Computed values

r²SCAN shifted to the HSE06 gap run on Sr(NO₂)₂·H₂O (space group P2₁) finished: refractive index (589 nm, 27° from c) = 1.57, nb(589 nm) = 1.60, refractive index n at 18° from [100] (λ = 589 nm) = 1.65 [experiment: Sr(NO2)2(H2O) (phase not stated): refractive index 1.588 (at 589 nm)]
r²SCAN run on Ti4GaAl5 (space group P4/m) finished: ωp = 3.25 eV, rms electron group velocity at EF = 3.36 ×10⁵ m/s, ρλ = 16.7 ×10⁻¹⁶ Ω m², minimum plasma frequency = 2.89 eV, maximum plasma energy ħω_p = 3.41 eV, ρ0λ along the best axis = 16.2 ×10⁻¹⁶ Ω m²
r²SCAN run on Y₄AsSe₃ (space group Cmmm) finished: colour parameter L* = 51, CIELAB a* = 43, CIE b* = 11, CIELAB chroma = 45
HSE06 run on CsVP2S7 (space group C2) finished: theoretical smallest valence-to-conduction band separation at the same k-point = 2.48 eV
r²SCAN run on Ti₅AlTe₂ (space group I4/mcm) finished: density of states at the Fermi level = 0.86 per eV per atom
r²SCAN run on CaCu₆Sn₂ (space group P4/mmm) finished: absorption cross section per unit volume of a small sphere in water from 400 to 700 nm = 22 μm²/μm³, absorption cross section per unit volume of a small sphere in water from 700 to 1350 nm = 5.9 μm²/μm³
r²SCAN+rVV10 run on C₁₂H₈B₂Br₂O₂ (space group P2₁/c) finished: mean Bader effective charge QB of C = -0.25 e, mean Bader effective charge QB of H = 0.20 e, mean Bader effective charge QB of B = 2.18 e, mean Bader effective charge QB of O = -1.40 e, mean Bader effective charge QB of Br = -0.11 e
r²SCAN run on NbRhGe (space group F-43m) finished: C11 = 265 GPa, C12 = 152 GPa, C44 = 94.7 GPa
r²SCAN+rVV10 run on K₃Y₂AcSe₆ (space group C2/m) finished: energy above the convex hull = 15 meV/atom, cohesive energy (E_coh) = 4.68 eV atom⁻¹, density = 4.54 g cm⁻³, ΔEf with SOC = -2.056 eV atom⁻¹
r²SCAN+rVV10 run on Sr₃P₂F (space group C2/c) finished: mean Bader effective charge QB of Sr = 1.46 e, mean Bader effective charge QB of P = -1.74 e, mean Bader effective charge QB of F = -0.89 e
r²SCAN run on FrZn₃F₉ (space group P6/mmm) finished: bulk resistivity times mean free path along the axis where the product is largest = 28.0 ×10⁻¹⁶ Ω m²
r²SCAN run on WRuP (space group Pnma) finished: spectral reflectance R(λ) at 450 nm = 52 %, spectral reflectance R(λ) at 550 nm = 56 %, spectral reflectance R(λ) at 633 nm = 53 %, spectral reflectance R(λ) at 650 nm = 53 %
r²SCAN+rVV10 run on Sr2BiAlSe5 (space group Cmc21) finished: theoretical smallest valence-to-conduction band separation at the same k-point = 2.25 eV, theoretical energy gap including spin-orbit interaction = 1.52 eV
r²SCAN shifted to the HSE06 gap run on Si (space group Imma) finished: RI at 589 nm (along a) = 3.87, nb(589 nm) = 4.05, n (E ∥ c, λ = 589 nm) = 3.90 [experiment: Si (Fd-3m): refractive index 3.42 (infrared), refractive index 3.4537 (at 1970.4 nm, 299 K)]
r²SCAN run on PtCu6Ag (space group P4/mmm) finished: imaginary part of the interband dielectric function at 3 eV = 8.8, imaginary part of the interband dielectric function at 5 eV = 5.4
r²SCAN+rVV10 shifted to the HSE06 gap run on NaInTe₂ (space group I4/mcm) finished: theoretical onset–gap separation (E_onset − E_gap) = 1.00 eV, energy at which direct absorption first reaches 10 per micrometre = 2.58 eV, coefficient of direct absorption for 589 nm light = 0.12 per μm, ideal solar cell efficiency for a 0.5 μm thick absorber with direct absorption only = 8.9 %